Computed values

In4GaAs5 (space group Cm) by GGA-PBEsol => V/N 27.2 Å3/atom
Ga5In2AlAs8 (space group Cm) by r²SCAN => V/N 24.1 Å3/atom
titanium(IV) oxide (TiO2) (space group P42/nmc) by PW91 => V/N 10.1 Å3/atom; vs lab value: TiO2 (P42/mnm): volume = 10.41 Å³/atom (diffraction)
BiSb3Te6 (space group Pm) by PBE+D3(BJ) => V/N 32.6 Å3/atom
Pt3CoSi4 (space group Pm) by PET-OMat-S (machine-learned potential) => V/N 14.4 Å3/atom
B2PSb (space group P3m1) by SevenNet-l3i5 (machine-learned potential) => V/N 14.5 Å3/atom
In2GaH9 (space group P-3m1) by PET-MAD-S 1.6 (machine-learned potential) => V/N 12.7 Å3/atom
Al (space group Fm-3m) by DFT-LDA => V/N 15.9 Å3/atom; vs lab value: volume = 16.41 Å³/atom (diffraction)
Zn3MgO4 (space group Pm-3m) by revPBE => V/N 10.2 Å3/atom
cubic SrSnO3 (space group Pm-3m) by MACE-MPA-0 (machine-learned potential) => V/N 13.9 Å3/atom; vs lab value: SrSnO3 (Pnma): volume = 13.07 Å³/atom (diffraction)
NiTi3Y4O12 (space group P-1) by GGA-PBE (remark: not the ground state) => V/N 11.6 Å3/atom
Sn4S5Te2Se (space group Cm) by SevenNet-l3i5 (machine-learned potential) => V/N 27.7 Å3/atom
L12 lanthanum tristannide by GGA-PBE => V/N 27.9 Å3/atom; vs lab value: volume = 27.17 Å³/atom (diffraction)
GeO2 (space group P63/mmc) by rigid-ion Morse (force field) => V/N 20.8 Å3/atom; vs lab value: GeO2 (P42/mnm): volume = 9.20 Å³/atom (diffraction)
GaInS3 (space group R3c) by MACE-MPA-0+D3(BJ) (machine-learned potential) => V/N 20.0 Å3/atom
TiHfN2 (space group Pmmn) by r²SCAN => V/N 10.6 Å3/atom
NbTaTi2Si2Ge2 (space group Pmm2) by PET-OMat-S (machine-learned potential) => V/N 16.0 Å3/atom
EuGe2-type CaSi2 (space group P-3m1) by MACE-MPA-0 (machine-learned potential) => V/N 21.2 Å3/atom; vs lab value: volume = 22.25 Å³/atom (diffraction)
Ge3Si (space group R3m) by DFT-LDA => V/N 21.6 Å3/atom
La2Zr2O7 (space group Fd-3m) by MACE-MPA-0 (machine-learned potential) => V/N 14.7 Å3/atom; vs lab value: volume = 14.35 Å³/atom (diffraction)
Al9Ta2W (space group Fmmm) by EAM (force field) => V/N 17.2 Å3/atom
Li2NaS3 (space group Amm2) by PET-OMat-S (machine-learned potential) => V/N 19.4 Å3/atom
Sr2HfZrO6 (space group I4/m) by SevenNet-l3i5 (machine-learned potential) => V/N 14.2 Å3/atom
cuprite (red copper oxide) by PET-OMat-S+D3(BJ) (machine-learned potential) => V/N 12.7 Å3/atom; vs lab value: volume = 12.97 Å³/atom (diffraction)